Calculated properties

- NbO (No. 221), pressure: 1.5 GPa: GGA-PBEsol cell parameter a 4.180 angstrom, crystal density 7.426 g/cm³, avg. NN distance rNN 2.090 angstrom, shortest O–X distance (X in the first shell) 2.090 angstrom, maximum first-shell bond length around oxygen 2.090 angstrom, (V − V0)/V0 -0.566 %; vs measured: NbO (Pm-3m) at ambient pressure: density 7.3 g/cm³ (X-ray); NbO (cubic, Pm-3m) at ambient pressure: a = 4.211 Å
- galena (PbS) (No. 225), pressure: 4 GPa: GGA-PBEsol cell parameter a 5.778 angstrom, crystal density 8.239 g/cm³, avg. NN distance rNN 2.889 angstrom, shortest S–X distance (X in the first shell) 2.889 angstrom, maximum first-shell bond length around sulfur 2.889 angstrom, (V − V0)/V0 -5.980 %; vs measured: PbS (cubic, Fm-3m) at ambient pressure: a = 5.936 Å (299 K); PbS (galena, Fm-3m) at ambient pressure: density 7.6 g/cm³
- hcp Mg (P63/mmc), at 6 GPa: GGA-PBEsol cell parameter a 3.058 angstrom, lattice constant c 4.900 angstrom, crystal density 2.034 g/cm³, avg. NN distance rNN 3.020 angstrom, shortest Mg–X distance (X in the first shell) 3.020 angstrom, maximum first-shell bond length around magnesium 3.058 angstrom; vs measured: Mg (HCP, P63/mmc) at ambient pressure: density 1.74 g/cm³ (298 K); Mg (hcp, P63/mmc) at ambient pressure: a = 3.209, c = 5.21 Å (298 K)
- rhombohedral GeTe, +1.2% (0001) biaxial strain: r²SCAN cell parameter a 4.237 angstrom, lattice constant c 10.88 angstrom, crystal density 5.897 g/cm³, avg. NN distance rNN 2.833 angstrom, shortest Te–X distance (X in the first shell) 2.833 angstrom, maximum first-shell bond length around tellurium 3.288 angstrom; vs measured: unstrained GeTe (R3m): a = 4.162, c = 10.672 Å (polycrystal, 295 K, XRD), density 6.14 g/cm³
- ordered Ga0.5Al0.5Sb (No. 160): GGA-PBEsol cell parameter a 4.344 angstrom, lattice constant c 21.28 angstrom, crystal density 4.873 g/cm³, avg. NN distance rNN 2.655 angstrom
- alpha-ThSi2-type Si2Sr: GGA-PBEsol cell parameter a 4.387 angstrom, lattice constant c 13.74 angstrom, crystal density 3.614 g/cm³, avg. NN distance rNN 2.599 angstrom; vs measured: a = 4.438, c = 13.83 Å (α-ThSi2 type, high-pressure high-temperature synthesised form, X-ray diffraction), density 3.51 g/cm³ (α-ThSi2 type, high-pressure high-temperature synthesised form, X-ray diffraction)
- Ge2RuW (No. 225): GGA-PBEsol cell parameter a 6.112 angstrom, crystal density 12.52 g/cm³, avg. NN distance rNN 2.646 angstrom
- Al2BInN4 (No. 111), under uniaxial strain of -2% in the [001] direction: GGA-PBEsol cell parameter a 4.402 angstrom, lattice constant c 4.185 angstrom, crystal density 4.824 g/cm³, avg. NN distance rNN 1.766 angstrom, shortest B–X distance (X in the first shell) 1.645 angstrom, maximum first-shell bond length around boron 1.645 angstrom
- zinc-blende AlAs (F-43m), at 1.5 GPa: GGA-PBEsol cell parameter a 5.644 angstrom, crystal density 3.765 g/cm³, avg. NN distance rNN 2.444 angstrom, shortest As–X distance (X in the first shell) 2.444 angstrom, maximum first-shell bond length around arsenic 2.444 angstrom, (V − V0)/V0 -1.966 %; vs measured: AlAs (F-43m) at ambient pressure: a = 5.662 Å; AlAs (zincblende, F-43m) at ambient pressure: density 3.76 g/cm³
- LaMg2 (No. 227): GGA-PBEsol cell parameter a 8.679 angstrom, crystal density 3.811 g/cm³, avg. NN distance rNN 3.245 angstrom; vs measured: a = 8.73 Å (C15), density 3.677 g/cm³
- wurtzite AlN, +1% (0001) biaxial strain: GGA-PBEsol cell parameter a 3.144 angstrom, lattice constant c 4.952 angstrom, crystal density 3.211 g/cm³, avg. NN distance rNN 1.902 angstrom, shortest Al–X distance (X in the first shell) 1.902 angstrom, maximum first-shell bond length around aluminum 1.906 angstrom; vs measured: unstrained AlN (2H, P63mc): a = 3.11, c = 4.98 Å; unstrained AlN (P63mc): density 3.28 g/cm³ (substrate ceramic)
- CuAl2-type AgIn2: GGA-PBEsol cell parameter a 6.792 angstrom, lattice constant c 5.665 angstrom, crystal density 8.578 g/cm³, avg. NN distance rNN 2.899 angstrom; vs measured: a = 6.883, c = 5.615 Å (CuAl2 type)
- CsCl-type RuTi, pressure: 3 GPa: GGA-PBEsol cell parameter a 3.034 angstrom, crystal density 8.860 g/cm³, avg. NN distance rNN 2.627 angstrom, shortest Ti–X distance (X in the first shell) 2.627 angstrom, maximum first-shell bond length around titanium 2.627 angstrom, (V − V0)/V0 -1.242 %; vs measured: RuTi (B2, Pm-3m) at ambient pressure: a = 3.067 Å
- NaSbZn (No. 129), pressure: 3 GPa: GGA-PBEsol cell parameter a 4.301 angstrom, lattice constant c 7.164 angstrom, crystal density 5.267 g/cm³, avg. NN distance rNN 2.831 angstrom, shortest Sb–X distance (X in the first shell) 2.711 angstrom, maximum first-shell bond length around antimony 2.711 angstrom; vs measured: NaSbZn (P4/nmm) at ambient pressure: a = 4.44, c = 7.49 Å (diffraction)
- L11 PtCu (R-3m), at 10 GPa: GGA-PBEsol cell parameter a 2.672 angstrom, lattice constant c 12.51 angstrom, crystal density 16.67 g/cm³, avg. NN distance rNN 2.593 angstrom, shortest Pt–X distance (X in the first shell) 2.593 angstrom, maximum first-shell bond length around platinum 2.672 angstrom; vs measured: PtCu (hongshiite, R-3m) at ambient pressure: density 15.63 g/cm³; PtCu (L1_1 (rhombohedral, ordered), R-3m) at ambient pressure: a = 2.7, c = 12.9 Å
- CaCd2P2 (No. 164), +2.4% (0001) biaxial strain: GGA-PBEsol cell parameter a 4.354 angstrom, lattice constant c 6.816 angstrom, crystal density 4.850 g/cm³, avg. NN distance rNN 2.714 angstrom, shortest P–X distance (X in the first shell) 2.644 angstrom, maximum first-shell bond length around phosphorus 2.994 angstrom; vs measured: unstrained CaCd2P2 (CaAl2Si2 type, P-3m1): a = 4.277, c = 7.031 Å (X-ray diffraction), density 4.87 g/cm³ (X-ray density, X-ray diffraction)
- CCaN2 (No. 166), pressure: 6 GPa: GGA-PBEsol cell parameter a 3.529 angstrom, lattice constant c 14.71 angstrom, crystal density 2.515 g/cm³, avg. NN distance rNN 1.516 angstrom, shortest C–X distance (X in the first shell) 1.229 angstrom, maximum first-shell bond length around carbon 1.229 angstrom; vs measured: CCaN2 (F5_1 type, R-3m) at ambient pressure: a = 3.68, c = 14.88 Å; CCaN2 (trigonal, R-3m) at ambient pressure: density 2.29 g/cm³ (293 K)
- 2H-S2Sn (No. 164), +1.6% (0001) biaxial strain: PBE+D3(BJ) cell parameter a 3.727 angstrom, lattice constant c 5.714 angstrom, crystal density 4.418 g/cm³, avg. NN distance rNN 2.599 angstrom, shortest S–X distance (X in the first shell) 2.599 angstrom, maximum first-shell bond length around sulfur 2.599 angstrom; vs measured: unstrained S2Sn (P-3m1): density 4.5 g/cm³ (288 to 298 K); unstrained S2Sn (trigonal, P-3m1): a = 3.64, c = 5.87 Å
- As2BGa (No. 160), under uniaxial strain of +3% in the [0001] direction: GGA-PBEsol cell parameter a 3.669 angstrom, lattice constant c 19.03 angstrom, crystal density 5.172 g/cm³, avg. NN distance rNN 2.197 angstrom, shortest B–X distance (X in the first shell) 2.097 angstrom, maximum first-shell bond length around boron 2.222 angstrom
- cubic perovskite CsF3Hg, pressure: 10 GPa: r²SCAN cell parameter a 4.415 angstrom, crystal density 7.533 g/cm³, avg. NN distance rNN 2.391 angstrom, shortest F–X distance (X in the first shell) 2.208 angstrom, maximum first-shell bond length around fluorine 2.208 angstrom, (V − V0)/V0 -11.39 %; vs measured: CsF3Hg (Pm-3m) at ambient pressure: a = 4.57 Å (diffraction)
- β-cristobalite O2Si (No. 122): GGA-PBEsol cell parameter a 4.978 angstrom, lattice constant c 7.339 angstrom, crystal density 2.194 g/cm³, avg. NN distance rNN 1.621 angstrom; vs measured: a = 5.07, c = 7.17 Å (β-cristobalite); O2Si (phase not stated): density 2.65 g/cm³ (crystalline)
- half-Heusler LiNZn: GGA-PBEsol cell parameter a 4.859 angstrom, crystal density 4.997 g/cm³, avg. NN distance rNN 2.104 angstrom; vs measured: a = 4.877 Å (C1_b, ordered), density 4.61 g/cm³ (antifluorite type)
- L12 LaSn3 (No. 221): GGA-PBEsol cell parameter a 4.731 angstrom, crystal density 7.761 g/cm³, avg. NN distance rNN 3.346 angstrom; vs measured: a = 4.77 Å (L1_2)
- ScAlN2 (P-4m2), -2.4% biaxial strain in the (001) plane: GGA-PBEsol cell parameter a 3.173 angstrom, lattice constant c 4.774 angstrom, crystal density 3.453 g/cm³, avg. NN distance rNN 1.953 angstrom, shortest Sc–X distance (X in the first shell) 2.057 angstrom, maximum first-shell bond length around scandium 2.057 angstrom